| formula | space group | system | method | remark | result | measured |
|---|---|---|---|---|---|---|
| 3C-silicon carbide | No. 216 | - | SCAN | - | volume per atom 10.4 Å³ per atom | volume 10.35 Å³/atom (diffraction) |
| orthorhombic Te2MoO9 | No. 65 | - | PET-OMat-S (machine-learned potential) | - | bulk modulus 138 GPa | - |
| tetragonal silver | No. 139 | - | RPBE | doubtful: it includes the strain energy of another functional's geometry | energy relative to fcc 22.39 meV atom⁻¹ | - |
| Sn3WS4Se4 | - | sheet | LDA | - | E_f -0.18 eV per atom | - |
| HfZrCN | R3m | - | r²SCAN | - | lattice parameter a 3.260 Å; c 16.01 Å; density 9.996 g/cc; mean NN distance 2.293 Å | - |
| tetragonal Sr2HfTiO6 | No. 87 | - | PBE | - | lattice parameter a 5.670 Å; c 8.121 Å; density 6.329 g/cc; mean NN distance 2.123 Å; shortest Hf nearest-neighbour distance 2.077 Å; longest center-to-vertex distance in the Hf coordination polyhedron 2.078 Å | - |
| cubic Laves phase CaRh2 | - | P = 7.5 GPa | PBEsol | - | N(E) within ~0.2 eV of EF 1.000 states/eV per atom | - |
| SiGe3 | P-6m2 | - | MACE-MPA-0 (machine-learned potential) | without LO-TO splitting | highest-frequency Γ mode without LO–TO splitting 392 1/cm | - |
| monoclinic Si5GeN8 | No. 6 | +3% biaxial strain parallel to (001), zero out-of-plane strain | PBE+D3 | - | hole effective mass (harmonic mean over directions) 1.049 m_0 | - |
| monoclinic Ge3Hf3N8 | No. 5 | - | PET-OMat-S (machine-learned potential) | - | E_f -0.76 eV per atom | - |
| cinnabar-type mercury selenide | No. 152 | +4.5% biaxial strain parallel to (10-10), zero out-of-plane strain | PBEsol | doubtful | calculated Eg 0.83 eV | unstrained HgSe (F-43m): band gap 0.0 eV (zero-gap material) |
| Ta2Nb2AsP3 | Cm | - | optB88-vdW | doubtful: it includes the strain energy of another functional's geometry | E_f -0.85 eV per atom | - |